Hg2Cd4S3Se3 [P3m1]
functional: B3LYP
calculated E_g^dir: 1.238 eV

Ag2CdSiS2Se2 [C2]
functional: B3LYP
calculated E_g: 2.0 eV

Al3 Zr2 [Cmcm, No. 63]
functional: LDA
DOS within ~0.2 eV of E_F: 0.386 states/eV per atom

Mo6 Nb1 Ta5 [Immm, No. 71], -4.5% biaxial strain in the (100) plane
functional: PBEsol
cell volume per atom: 16 Å3/atom

Ag2 Al1 F6 Na1 [Fm3̄m, No. 225]
functional: MS-B86bl
formation energy from the elements: -2.2 eV/atom

Hg1 Pb2 S5 Sn2 [Cm, No. 8], +1.5% biaxial strain in the (001) plane
functional: SCAN+rVV10
calculated E_g^dir: 0.858 eV

Pb7Si2C3 [Cm]
functional: PBEsol
formation energy from the elements: 1.0 eV/atom

Cd1 Mg1 Pd2 Sr1 [I4̄m2, No. 119]
functional: PET-MAD-S 1.6 (machine-learned potential)
formation energy from the elements: -0.6 eV/atom

Ag1 K5 O2 Se1 [P4/mmm, No. 123], -1% uniaxial strain along [001]
functional: PBEsol+D3
remark: doubtful
directionally averaged hole effective mass (harmonic mean): 2.094 m_e

CdNb2O6 [C2/m], -1.2% biaxial strain in the (001) plane
functional: BLYP
calculated E_g^dir: 3.436 eV

thortveitite-type Mn2P2O7 [C2/m]
functional: PBEsol
cell volume per atom: 11 Å3/atom
observed: volume = 11.45 Å³/atom (diffraction)

Cr3 Fe5 [Cmmm, No. 65], +2% biaxial strain in the (001) plane
functional: PBEsol
remark: doubtful
magnetization M: 0.4 Bohr magnetons per atom

As1 Ba4 S3 [Pm3̄m, No. 221], +1.2% biaxial strain in the (111) plane
functional: r2SCAN
DOS within ~0.2 eV of E_F: 0.556 states/eV per atom
elastic strain energy: 1.767 meV atom⁻¹
average in-plane stress (tensile positive): 0.746 GPa

Br6 Hf1 Sn1 [C2/m, No. 12]
functional: TASK
remark: doubtful
m_e*: 1.15 m_e

monoclinic barium bismuth oxide [C2/m, No. 12]
functional: WC
cell volume per atom: 17 Å3/atom
observed: volume = 16.35 Å³/atom (diffraction)

Ag1 Al1 Au1 [Amm2, No. 38]
functional: LDA
DOS within ~0.4 eV of E_F: 0.244 states/eV per atom

Ni1 Ru7 [Fm3̄m, No. 225]
functional: r2SCAN
DOS within ~0.2 eV of E_F: 0.868 states/eV per atom

Ta2Nb2VN5 [P-6m2], +3% biaxial strain in the (0001) plane, other dimensions held
functional: r2SCAN
mean NN distance: 2.231 Å
shortest V–X distance (X in the first shell): 2.184 Å
maximum first-shell bond length around vanadium: 2.184 Å

ordered Cs₂Mg₀.₅Cd₀.₅Sn [C2/m, No. 12], C2/m order with 33% unlike pairs
functional: PBEsol
cell volume per atom: 45 Å3/atom

InGa7Te3Se5 [P3m1], +3% biaxial strain in the (0001) plane
functional: HSE06+D3
out-of-plane strain normal to (0001): -1.742 %

Mg4La4N4SO3 [Cm], +1.5% biaxial strain in the (001) plane
functional: r2SCAN
elastic strain energy: 2.196 meV atom⁻¹
average in-plane stress (tensile positive): 1.409 GPa

Cu1 In5 Pd4 [P3m1, No. 156], -1% biaxial strain in the (0001) plane
functional: PET-MAD-S 1.6 (machine-learned potential)
cell volume per atom: 18 Å3/atom

K3 Nb1 Se2 Te2 [Fmm2, No. 42]
functional: HISS
m_e*: 0.99 m_e

ordered Ni₃Al₀.₅Ga₀.₅Si₂ [P6/mmm, No. 191]
functional: r2SCAN
density: 6.031 g/cc
mean NN distance: 2.358 Å
a-axis lattice constant: 4.879 Å
length of lattice vector c: 7.494 Å
average Ni-site bond length (10 nearest neighbors): 2.401 Å